{"compound": "Ge2N2O", "space_group": "Cmc21", "method": "SevenNet-0 (machine-learned potential)", "bulk modulus B [GPa]": 71}
{"compound": "gamma-GaSe", "space_group": "R3m", "system": "sheet, 1 layer", "method": "HSE06@PBE", "E_vac − E_CBM [eV]": 3.46, "experiment": "GaSe (phase not stated): electron affinity = 3.35 eV"}
{"compound": "beta-ThNi2P2", "system": "Ba substituting for Th, 12.5% Ba", "method": "DFT (r2SCAN)", "unit-cell edge length a [Å]": 4.116, "unit cell dimension c [Å]": 9.026, "mean distance between the dopant and its 18 nearest neighbours [Å]": 3.174, "per-atom volume change ΔV/V0 [%]": 1.206}
{"compound": "InGa5PAs5", "space_group": "No. 156", "system": "Cu_i (q = 0), 36-site supercell, all Δμ = 0 relative to the elemental phases", "method": "PET-OMat-S (machine-learned potential)", "defect formation enthalpy ΔHf [eV]": 1.26}
{"compound": "barium chloride (BaCl2)", "system": "slab model of the (001) surface, ~9 Å thick, outermost Cl replaced by F", "method": "DFT-LDA", "VBM depth below vacuum [eV]": 6.37}
{"compound": "In3Al3P2As4", "space_group": "No. 21", "method": "MACE-MPA-0 (machine-learned potential)", "bulk modulus B [GPa]": 69}
{"compound": "HfZr2TiSi4", "space_group": "No. 6", "system": "W_Zr (site 1 of 2), 1 out of 8", "method": "DFT-LDA", "remark": "doubtful: it includes the strain energy of another functional's geometry", "substitution energy E_sub [eV]": 1.99}
{"compound": "ordered Si0.5Ge0.5", "space_group": "No. 4", "system": "H_i (q = 0), 32-atom simulation cell", "method": "DFT-LDA", "computed largest energy gap near the Fermi level [eV]": 0.214, "computed E_gap (HOMO-LUMO) [eV]": 0.000, "experiment": "Si0.5Ge0.5 (alloy, amorphous): optical gap = 1.45 eV (film, hydrogenated a-Si,Ge:H, about 50 at.% Ge, glow discharge, Tauc plot)"}
{"compound": "ordered W0.5Mo0.5O3", "space_group": "No. 6", "system": "two-dimensional structure, thickness of 2 layers", "method": "rev-vdW-DF2", "energy of cleavage [J/m²]": 0.32}
{"compound": "AgCuSn", "space_group": "I4/mmm", "system": "(001) surface, 6.4 Å film", "method": "DFT (PBEsol)", "remark": "doubtful: the k-mesh, or the interpolation on it, may be too coarse", "density of states within about 0.2 eV of the Fermi energy [states/eV per atom]": 0.230}
{"compound": "Si2CGe", "space_group": "Pmn21", "system": "In substituting for Si (3-fold site), 25% In", "method": "MS2", "remark": "doubtful", "density of states within about 0.4 eV of the Fermi energy [states/eV per atom]": 0.087}
{"compound": "NbWTe2S2", "system": "two-dimensional structure", "method": "MACE-MPA-0 (machine-learned potential)", "E_f [eV/atom]": -0.60}
{"compound": "Ba5CaN2Sb2", "space_group": "I4/mmm", "method": "DFT (PBE)", "remark": "doubtful: the cell and its end members may not have kept one structure", "enthalpy of mixing ΔH_mix from the Pm-3m end members Ca3NSb and Ba3NSb [meV per atom]": 27.21}
{"compound": "MgPd6Au", "space_group": "No. 123", "method": "DFT (PBE)", "density of states within about 0.4 eV of the Fermi energy [states/eV per atom]": 0.841}
{"compound": "Li4TiO4", "space_group": "Cmcm", "method": "DFT (PBEsol)", "computed largest energy gap near the Fermi level [eV]": 4.674, "computed E_gap (HOMO-LUMO) [eV]": 4.674}
{"compound": "sodium cuprate(III) (NaCuO2)", "space_group": "No. 12", "system": "(010) surface plane, 8.3 Å thick layer", "method": "DFT (PBE)", "surface energy σ [J/m²]": 1.60}
{"compound": "Mg2CdSe2S", "space_group": "No. 36", "system": "As_Se, dopant: As, 8.33%", "method": "DFT (r2SCAN)", "net magnetic moment of the simulation cell (spin only) [Bohr magnetons]": 0.997, "maximum spin magnetic moment on a single atom [Bohr magnetons]": 0.328}
{"compound": "NaYZnN2", "space_group": "I4mm", "system": "Al substituting for Zn, 1 in 5", "method": "DFT (PBE)", "net magnetic moment of the simulation cell (spin only) [Bohr magnetons]": 0.969, "maximum spin magnetic moment on a single atom [Bohr magnetons]": 0.065}
{"compound": "rhombohedral BiAlO3(11-20) surface", "system": "8.1 Å thick layer", "method": "HSE06@PBE", "VBM depth below vacuum [eV]": 6.22}
{"compound": "platinum digermanide (PtGe2)", "space_group": "No. 58", "method": "DFT (r2SCAN)", "density of states within about 0.2 eV of the Fermi energy [states/eV per atom]": 0.353}
{"compound": "TaInSe2", "space_group": "No. 156", "system": "Ta_Se (q = 0), 36-site supercell, all Δμ = 0 relative to the elemental phases", "method": "DFT (PBEsol)", "defect formation enthalpy ΔHf [eV]": 4.44}
{"compound": "HfZr5N6", "space_group": "P-6m2", "system": "C substituting for N (site 1 of 3), 16.7% C", "method": "DFT (PBEsol)", "density of states within about 0.4 eV of the Fermi energy [states/eV per atom]": 0.261}
{"compound": "BaPtSi3", "space_group": "No. 107", "system": "V_Pt (q = 0), 25-atom simulation cell", "method": "DFT (r2SCAN)", "average nearest-neighbor outward relaxation at the defect site [Å]": 0.225, "maximum host-atom displacement Δr_max [Å]": 0.384}
{"compound": "Al2Ni", "space_group": "P-3m1", "method": "WC", "density of states within about 0.2 eV of the Fermi energy [states/eV per atom]": 0.384, "avg. Fermi velocity vF [10⁵ m/s]": 6.303}
{"compound": "Hf2Sn2S3Se5", "space_group": "Cm", "method": "PBE+D3(BJ)", "conduction-band effective mass [m₀]": 0.55}
{"compound": "Ni4As3Se5", "space_group": "No. 146", "system": "As_Ni (q = 0) (next to 3 As and 3 Se), 24-site supercell, all Δμ = 0 relative to the elemental phases", "method": "PET-OMat-S (machine-learned potential)", "defect formation enthalpy ΔHf [eV]": 1.68}
{"compound": "Ni2TlS2(101) surface", "space_group": "No. 139", "system": "7.1 Å thick layer", "method": "PET-MAD-S 1.6 (machine-learned potential)", "surface energy σ [J/m²]": 0.43}
{"compound": "CdI2", "system": "sheet", "method": "hybrid DFT (HSE06)", "computed bandgap [eV]": 3.48}
{"compound": "α-SnSe", "space_group": "Pnma", "system": "sheet, 2 layers", "method": "HSE06@PBE", "E_vac − E_CBM [eV]": 3.38, "experiment": "SnSe (orthorhombic (GeS-type, Pnma)): electron affinity = 4.03 eV ((100) face, photoemission plus optical absorption)"}
{"compound": "InAl3N2As2", "space_group": "No. 6", "method": "PET-MAD-S 1.6 (machine-learned potential)", "Debye temperature ΘD from the average sound velocity [K]": 422.3}
{"compound": "Ga5Al3N3As5", "space_group": "P3m1", "method": "DFT-LDA", "unit-cell edge length a [Å]": 3.668, "unit cell dimension c [Å]": 24.12, "ρ [g/cc]": 4.999, "average distance from each atom to its closest neighbor [Å]": 2.149, "mean separation ⟨d⟩ between arsenic and its 4 closest neighbors [Å]": 2.361}
{"compound": "Sn2SiGe3", "space_group": "No. 156", "method": "DFT (PBEsol)", "GH [GPa]": 35.40, "Young's modulus (Voigt–Reuss–Hill average) [GPa]": 88.52, "C11 [GPa]": 108.9, "C12 [GPa]": 36.70, "C13 [GPa]": 29.60, "C33 [GPa]": 122.0}